Calculated properties

- HfSSe (P21/m): r2SCAN+D3(BJ) mean distance from the Hf site to its 6 nearest neighbours 2.598 Å
- HfCrGa4 (Pmmm): PET-OMat-S (machine-learned potential) bulk modulus 79 GPa
- CdPbSSe (Pmm2), using the PbZnSSe cell parameters: PBE (remark: doubtful) density of states within about 0.2 eV of the Fermi level 0.078 states/eV per atom
- NiCo2RuSi8 (Cm): PET-OMat-S (machine-learned potential) shear modulus (Hill average) 39.33 GPa, Young's modulus (Hill average) 108.8 GPa, Poisson's ratio (Hill average) 0.383, longitudinal speed of sound in a polycrystal 6.366 km/s, transverse speed of sound in a polycrystal 2.774 km/s, elastic Debye temperature 390.8 K
- PtRu (P4/mmm), (001)-plane biaxial strain: +0.8%: PBEsol density of states within about 0.2 eV of the Fermi level 1.357 states/eV per atom, mean Fermi velocity 4.765 10⁵ m/s, energy relative to the unstrained cell 2.621 meV/atom, mean in-plane stress, positive in tension 3.648 GPa
- PbSi2Ge3 (I-4m2), I-4m2 order: rSCAN density of states within about 0.4 eV of the Fermi level 0.087 states/eV per atom
- C40 tantalum digermanide: PBEsol volume 15.8 Å³/atom; vs observed: volume 15.79 Å³/atom (diffraction)
- HfO2 (P42/nmc), -2.4% biaxial strain in the (001) plane: PET-MAD-S 1.6+D3(BJ) (machine-learned potential) energy relative to the unstrained cell 25.28 meV/atom, mean in-plane stress, positive in tension -15.81 GPa
- Mo2W2Se7Te (Pm): PBE+D3(BJ) shortest distance from Mo to its first shell of neighbours 2.529 Å, longest distance from Mo to its first shell of neighbours 2.536 Å
- NaLiSbNbS6 (R3): PBE energy of formation -0.71 eV/atom
- Al6Cu4CoRu (P2/m), P = 4.5 GPa: PBEsol density of states within about 0.4 eV of the Fermi level 0.424 states/eV per atom
- MgCd2ZnS4 (P3m1), P3m1 order with 30% unlike pairs: MACE-MPA-0 (machine-learned potential) energy of formation -0.86 eV/atom